* Ca₄SrTe₅ (R3̄m): DFT-r2SCAN heat of formation -1.9 eV atom⁻¹
* Tl₂PBi (I4̄2d), +4.5% shear strain between [001] and [110]: rMS-RPBEl DOS within ~0.2 eV of EF 0.124 states/eV per atom
* V₂CrS₄Se₂ (P3m1), +1.5% biaxial strain in the (0001) plane: DFT-HSE06 (remark: doubtful: the run may have ended in a false, metastable or unconverged electronic or spin state) largest local magnetic moment (spin contribution) 1.128 μ_B
* MnNi₆Ga (P4/mmm), -0.8% uniaxial strain along [001]: SevenNet-0 (machine-learned potential) E_strain 0.162 meV atom⁻¹, uniaxial stress (+ tensile, − compressive) -0.558 GPa
* SrAl₂S₄ (I422): DFT-PBEsol electron effective mass m* 0.45 m0
* Hf₄Te₅S₃ (Cm): r²SCAN+D3(BJ) lattice parameter a 13.25 Å, lattice parameter b 7.653 Å, lattice parameter c 6.680 Å, D_calc 7.109 g cm⁻³, average nearest-neighbor distance ⟨dNN⟩ 2.675 Å, angle between the a and c axes of the conventional cell 92.80 deg
* TlInAl₂Po₄ (P4/mcc): BEEF-vdW (remark: doubtful: the gap is so narrow that the bands may be crossed or inverted) theoretical bandgap energy 0.0 eV
* AgInSe₂ (Fdd2): PET-OMat-S (machine-learned potential) mean atomic volume 29 Å3/atom; vs measured: AgInSe2 (I-42d): volume = 27.00 Å³/atom (diffraction)
* MgTi₂B₆ (P6/mmm): PET-OMat-S (machine-learned potential) Voigt–Reuss–Hill shear modulus 215.5 GPa, Hill Young's modulus EH 486.4 GPa, c11 576.5 GPa, c12 63.30 GPa, c13 73.04 GPa, c33 412.6 GPa
* Hf₃AuCu₂Zn₃ (P6̄2m): MACE-MPA-0 (machine-learned potential) (remark: doubtful: it relaxed to a cell whose proportions differ from the given one's by over 8%) mean atomic volume 17 Å3/atom
* InAl₃P₃Sb (Pmm2): DFT-r2SCAN D_calc 3.584 g cm⁻³, average nearest-neighbor distance ⟨dNN⟩ 2.448 Å, lattice parameter a 4.064 Å, lattice parameter b 4.065 Å, lattice parameter c 11.51 Å, ⟨dNN⟩ (Sb site, 4-fold coordination) 2.612 Å
* BaCo₂Ge (P6₃/mmc), at 1.5 GPa: DFT-PBEsol (remark: doubtful) magnetization M 0.4 μB/atom
* wolframite-type MnMoO4 (P2/c), -1.5% biaxial strain in the (001) plane: PBEsol+DMFT maximum long-time d-shell magnetic moment in the paramagnetic phase 4.729 μ_B, largest instantaneous d-electron local moment 4.758 μ_B
* ZrSiC₂ (R3m): rev-vdW-DF2 lowest zone-center optical phonon frequency (negative if imaginary) -99.67 cm^-1
* Y₂Ni₄AlSi₃ (P4̄m2), +0.8% biaxial strain in the (001) plane: vdW-DF-C09 (remark: doubtful) DOS within ~0.2 eV of EF 0.537 states/eV per atom
* BaSrTi₂O₆ (Imm2): DFT-r2SCAN theoretical bandgap energy 2.4 eV; vs measured: Ba0.5Sr0.5TiO3 (alloy, Pm-3m): optical gap = 3.2 eV (film, spin-coated at 8000 rpm on Si(100), annealed 850 C, reflectance Tauc plot)
* RuAu₂O₅ (I4mm): r²SCAN-L DOS within ~0.2 eV of EF 0.248 states/eV per atom
* Mg₆Si₂NF (Fm3̄m), -1.6% biaxial strain in the (111) plane: BLYP mean atomic volume 16 Å3/atom
* In6GaAs7 (R3): r²SCAN+rVV10 heat of formation -0.4 eV atom⁻¹
* PbRhO₃ (P6₃/mmc): MACE-MPA-0 (machine-learned potential) mean atomic volume 14 Å3/atom
* Ca₂CoOsO₆ (I4/m): DFT-HSE06 (remark: doubtful) theoretical bandgap energy 0.0 eV
* Ca₄NiSe₅ (R3̄m): DFT-r2SCAN mean atomic volume 24 Å3/atom
* AgCu₂AsSe₄ (P4̄2m): DFT-PBEsol heat of formation 0.0 eV atom⁻¹
* Ruddlesden-Popper Sr2SnO4 (I4/mmm): revTPSS theoretical Eg^dir 3.247 eV; vs measured: Sr2SnO4 (Cmce): optical gap = 4.6 eV (roughly, at an unstated temperature, by optical absorption)